Simulation summary

Crystal & Space group & System & Method & Remark & Average volume per atom [Å^3/atom] & experimental value \\
\hline
barium silicide & No. 139 & - & DFT-PBE & - & 24.1 & BaSi2 (P-3m1): volume = 25.20 Å³/atom (diffraction) \\
w-BN & P63mc & -2% biaxial strain in the (11-20) plane & non-SCC DFTB (tight binding) & - & 6.1 & unstrained BN (F-43m): volume = 5.91 Å³/atom (diffraction) \\
Al2GaP3 & No. 9 & - & PET-MAD-S 1.6 (machine-learned potential) & - & 20.4 & - \\
CdHgSTe & P2 & - & PET-OMat-S (machine-learned potential) & - & 28.3 & - \\
ZrMoN2 & P-3m1 & P-3m1 order with 25% unlike pairs & DFT-PBEsol & - & 10.9 & - \\
Sr2ZrPbO6 & No. 38 & - & SevenNet-0+D3(BJ) (machine-learned potential) & - & 15.1 & - \\
SiGe7 & Pmm2 & - & SevenNet-l3i5 (machine-learned potential) & - & 23.3 & - \\
Ba2Mn5Ge3O18 & No. 174 & - & PBE+U & - & 15.0 & - \\
Hf2Zr2C3N & No. 166 & -1% biaxial strain in the (0001) plane & DFT-PBEsol & - & 12.1 & - \\
SrHg2 & No. 191 & - & SCAN & - & 28.1 & volume = 27.13 Å³/atom (diffraction) \\
MgCuO2 & No. 166 & - & DFT-PBE & - & 9.9 & - \\
10H-zinc monosulfide & No. 186 & - & DFT-PBEsol & - & 19.2 & volume = 19.76 Å³/atom (10-layer polytype, diffraction) \\
elemental tantalum & No. 229 & +3% biaxial strain in the (110) plane & PET-OMat-S (machine-learned potential) & - & 18.6 & unstrained Ta (Im-3m): volume = 18.06 Å³/atom (diffraction) \\
WMoS2Se2 & No. 156 & +1% uniaxial strain along [11-20] & PET-OMAD-S+D3(BJ) (machine-learned potential) & - & 17.6 & - \\
GaAl2PAs2 & No. 156 & +0.75% uniaxial strain along [0001] & PET-MAD-S 1.6 (machine-learned potential) & - & 22.1 & - \\
CaMnBi2 & P4/nmm & - & MACE-MPA-0 (machine-learned potential) & not the ground state & 28.1 & volume = 28.05 Å³/atom (diffraction) \\